Simulation summary

trigonal AlBP₂ (space group P3m1, trigonal), (112̄0)-oriented surface, film thickness 13.9 Å | GGA-PBEsol | ionisation energy 4.56 eV
AuCuSn2 (space group P-3m1), (10-10) surface, 7.3 Å film | PBE+D3 | calculated band gap Eg 0.00 eV
tetragonal CuRbTe (space group P4/nmm, tetragonal), (100)-oriented surface, film thickness 7.1 Å | HSEsol | calculated band gap Eg 1.70 eV
tetragonal GaLiO₂ (space group I4₁/amd, tetragonal), (001)-oriented surface, film thickness 6.4 Å | r²SCAN | CBM depth below vacuum 3.97 eV
4H-ZnSe (space group P63mc) | GGA-PBEsol | calculated minimum direct band gap 1.255 eV; vs experiment: ZnSe (F-43m): band gap = 2.7 eV (bulk)
Ni3Zn2Sn2 (space group C2/m), (001) surface, 9.4 Å film | GGA-PBEsol | average nearest-neighbor distance 2.444 Å | z_max − z_min of the slab's atomic positions 7.824 Å | minimum interatomic distance 2.342 Å
orthorhombic Al₂Mg (space group Cmmm, orthorhombic), (010)-oriented surface, film thickness 6.3 Å | GGA-PBE | surface energy 0.82 J/m²
HfZrTi4N6 (space group C2/m), neutral Hf-on-Ti antisite (site 1 of 2), 24-atom cell | GGA-PBEsol | D(E) averaged from about 0.4 eV below to about 0.4 eV above EF 0.362 states/eV per atom
corundum-type In₂O₃ (space group R3̄c, rhombohedral) | PET-MAD-S 1.6 (machine-learned potential) | cell volume per atom 12.7 Å^3/atom; vs experiment: volume = 12.61 Å³/atom (diffraction)
tetragonal CuO (space group P4₂/mmc, tetragonal), (101)-oriented surface, film thickness 5.1 Å | GGA-PBE | average nearest-neighbor distance 1.860 Å | z_max − z_min of the slab's atomic positions 3.586 Å | minimum interatomic distance 1.835 Å
YScAlN3 (space group P3m1), (11-20) surface, 8.0 Å film | GGA-PBE | CBM depth below vacuum 2.19 eV
HfZrC2 (space group P4/mmm), (110) surface, 9.2 Å film | PET-OMAD-S (machine-learned potential) | surface energy 1.87 J/m²
monoclinic TiP₂O₇ (space group P2₁, monoclinic) | MACE-MPA-0+D3(BJ) (machine-learned potential) | cell volume per atom 13.2 Å^3/atom
hexagonal SnAuY (space group P6₃mc, hexagonal), (101̄0)-oriented surface, film thickness 16.3 Å | r²SCAN (remark: doubtful: it includes the strain energy of another functional's geometry) | surface energy 1.39 J/m²
trigonal MoWN₂ (space group P3m1, trigonal), In replacing Mo, 1 in every 9 substituted | GGA-PBE (remark: doubtful: it includes the strain energy of another functional's geometry) | energy of substitution 1.87 eV
CdSnSb2 (space group R3m) | PET-OMAD-S (machine-learned potential) | bulk modulus B0 41 GPa